Calculated properties

compound	space group	theory	result	measured
zirconium silicide (Zr3Si2)	P4/mbm, No. 127	r2SCAN meta-GGA	hyperbolic bandwidth 0.00 eV; C* 5; CIE 1976 lightness (L*) 75; CIE a* 0.00; color coordinate b* 5; smallest eigenvalue of the plasma frequency tensor 3.40 eV	-
SnPo2	P-3m1, No. 164	r2SCAN meta-GGA	net magnetic moment μ 0.00 Bohr magnetons per atom	-
Lu2Se2ClF	Cmcm, No. 63	HSE06 hybrid DFT	calculated band gap 3.24 eV	-
intermetallic La3Y	Pm-3m, No. 221	DFT (PBEsol)	full-QHA αV/3 at 300 K (PBEsol) 7.3 ppm/K; magnitude ratio of negative to positive mode contributions to the CTE at 300 K (PBEsol) 9 %	-
mercury indium oxide (HgIn2O4)	Fd-3m, No. 227	HSE06 hybrid DFT	calculated Eg (direct) 1.68 eV	-
wurtzite InSb	P63mc	HSE06+D3	heat of formation -0.11 eV/atom	InSb (zincblende, F-43m): formation enthalpy = -30.5 kJ/mol (300 K)
lanthanum ytterbium indium hydride (LaYbInH2)	I4mm, No. 107	r2SCAN meta-GGA	cell volume per atom 19.7 Å³/atom	-
thallium strontium fluoride (Tl2SrF4)	I4/mmm, No. 139	HSE06 hybrid DFT	net magnetic moment μ 0.00 Bohr magnetons per atom	-
CdIn2SiP4	I-42m, No. 121	r2SCAN meta-GGA	net magnetic moment μ 0.00 Bohr magnetons per atom	-
intermetallic YCu3Al2	Cmmm, No. 65	phonons alone in r2SCAN, at 300 K	electronic mean free path ℓ at T = 300 K calculated with r²SCAN 11.5 nm	-
Li6NBr3	R-3, No. 148	HSE06+D3	cell volume per atom 16.2 Å³/atom	Li6NBr3 (Fm-3m): volume = 17.59 Å³/atom (diffraction)
BaSn2SeI4	I4/mcm	r2SCAN+rVV10	cell volume per atom 35.0 Å³/atom	-